Computed values

GaAlAs2 in P3m1 (-1% biaxial strain in the (0001) plane) was studied in HSE06@PBE, where its computed E$_{gap}$ equals 1.55 eV.

rhombohedral Sn$_2$ZnCuO$_6$ in R3 was studied in vdW-DF-C09, where its computed E$_{gap}$ equals 0.00 eV.

rhombohedral ordered AlP$_{0.5}$As$_{0.5}$ in R3m was studied in PBEsol, where its cell volume per atom equals 21.7 A^3/atom.

trigonal Al$_3$P$_2$Sb in P3m1 was studied in PBEsol, where its bulk modulus B$_0$ equals 71 GPa.

Within r²SCAN, a free-standing 2D crystal of GeBi$_2$Te$_4$ (remark: doubtful) is found to have an electron affinity (EA) of 4.83 eV.

cubic TiO$_2$ (titanium dioxide) in Fd$\bar{3}$m (+2.4% biaxial strain in the (001) plane, other dimensions held) was studied in PBE+U, where its E$_{strain}$ equals 15.39 meV per atom and its average in-plane normal stress (+ tensile, − compressive) equals 3.822 GPa.

Within PBE+D3(BJ), SnTaSe4 in P-3m1 is found to have a crystal density of 7.457 g/cc, an average distance from each atom to its closest neighbor of 2.678 Å, a unit-cell parameter a of 3.583 Å, a unit-cell parameter c of 24.65 Å and a ⟨d⟩ from the Ta site to its 6 NNs of 2.633 Å.

monoclinic AlCo$_6$Ir$_2$Ta$_3$ in Cm (at 12 GPa) was studied in r²SCAN, where its electronic density of states near the Fermi level (within about 0.4 eV) equals 1.000 states/eV per atom.

tetragonal SnTaBa$_2$O$_6$ in P4/mmm (on the lattice of Sr2TaSnO6) was studied in LDA, where its average distance from each atom to its closest neighbor equals 2.171 Å and its ⟨d⟩ from the Ba site to its 12 NNs equals 2.861 Å.

Within rev-vdW-DF2, trigonal PtSbF in P3m1 (at 2 GPa) is found to have a cell volume per atom of 17.9 A^3/atom.

trigonal PtTe$_2$ (platinum ditelluride) in P$\bar{3}$m1 was studied in PBE+D3(BJ) (remark: without LO-TO splitting), where its highest-frequency Γ mode without LO–TO splitting equals 170 cm⁻¹.

In2AlN3 in Cmc21 (at 20 GPa) was studied in PBE, where its cell volume per atom equals 12.5 A^3/atom.

orthorhombic CuLiS$_2$ in Pnnm (on the lattice of LiAgS2) was studied in PBEsol, where its average distance from each atom to its closest neighbor equals 2.349 Å and its ⟨d⟩ from the Cu site to its 4 NNs equals 2.260 Å.

Within PBEsol, a free-standing 2D crystal of NbTaPdS$_6$ (+2% biaxial strain in its plane) is found to have an electron work function of 5.62 eV.

orthorhombic germanium selenide (+0.75% uniaxial strain along [001]) was studied in rev-vdW-DF2, where its cell volume per atom equals 23.7 A^3/atom. Experimentally, unstrained GeSe (Pnma) has a volume of 22.57 Å³/atom (diffraction).

Within PET-OMat-S+D3(BJ) (machine-learned potential), CuPt-ordered InP$_{0.5}$As$_{0.5}$ is found to have a bulk modulus B$_0$ of 59 GPa.

Within LAK, A15 trichromium silicide (-2.4% biaxial strain in the (111) plane) is found to have a cell volume per atom of 11.2 A^3/atom. Measurements on unstrained Cr3Si (Pm-3n) find a volume of 11.81 Å³/atom (diffraction).

cubic SnTiBa$_2$O$_6$ in Fm$\bar{3}$m (-0.8% biaxial strain in the (001) plane) was studied in PBEsol, where its cell volume per atom equals 13.1 A^3/atom.

Within PBE, orthorhombic CrTaO$_4$ (chromium tantalate) in Cmmm (-1% biaxial strain in the (001) plane) is found to have a d$_{max}$ from Ta to its first coordination shell of 2.012 Å and a (001) out-of-plane strain of 0.637 %.

Within PBEsol+D3(BJ), hexagonal Na$_2$S (sodium sulfide) in P6$_3$/mmc (at 4 GPa) is found to have an effective mass of electrons of 0.25 m₀.

half-Heusler yttrium palladium bismuthide was studied in r²SCAN (remark: without LO-TO splitting), where its highest-frequency Γ mode without LO–TO splitting equals 158 cm⁻¹.

monoclinic ordered Ga$_{0.75}$Al$_{0.25}$As$_{0.75}$Sb$_{0.25}$ in Cm (-0.8% uniaxial strain along [001]) was studied in PBEsol, where its effective mass of electrons equals 0.04 m₀.

HfTi3O8 in Cm (-1.5% biaxial strain in the (001) plane) was studied in PBE, where its effective mass of electrons equals 1.10 m₀.

monoclinic ordered Sc$_{0.25}$Al$_{0.25}$Ga$_{0.5}$N in Pm (+5.4% shear strain between [001] and [100]) was studied in PBEsol, where its E$_{strain}$ equals 8.367 meV per atom and its shearing stress equals 4.169 GPa.